Simulation summary

Crystal	Space group	Case	Theory	Computed least direct gap [eV]	experimental value
triclinic B10Ba2O17	#2	with r2SCAN cell and atomic positions	HLE17	7.13	-
Ba2YInSe5	Cmc21	-	LAK	1.88	band gap = 2.31 eV (powder, diffuse reflectance)
orthorhombic InI (indium iodide)	#63	-	r2SCANh	2.04	-
Ba2NiWO6	Fm-3m	-	optB88-vdW	1.64	band gap = 3.2 eV (powder, UV-visible diffuse reflectance)
AgCl6Cs2In double perovskite	-	lattice parameters and atomic positions from r2SCAN+rVV10	mTASK	2.46	-
chalcopyrite GeP2Zn	-	with r2SCAN cell and atomic positions	G0W0 from r2SCAN, plus r2SCAN's shift by spin-orbit coupling	2.09	smallest direct gap = 2.37 eV (chalcopyrite, 298 K)
sulvanite-type Cu3NbS4	-	with r2SCAN cell and atomic positions	HISS	3.46	-
monoclinic Ge2Na2S6Zn	#9	-	HSE06+D3	3.52	band gap = 3.25 eV
Be3Al2Si6O18	P6/mcc	-	HSE06+D3	7.38	band gap = 8.9 eV (single crystal, 300 K, estimate from VUV reflection and luminescence excitation spectra)
monoclinic CaV2O6 (calcium vanadium oxide)	#12	-	r2SCAN meta-GGA	3.17	-
Sr2Bi2O5	Pnma	on the r2SCAN structure	G0W0 from PBE	3.81	-
tetragonal P2Zn3	-	with r2SCAN cell and atomic positions	G0W0 from HSE06	1.42	band gap = 1.5 eV (tetragonal, direct)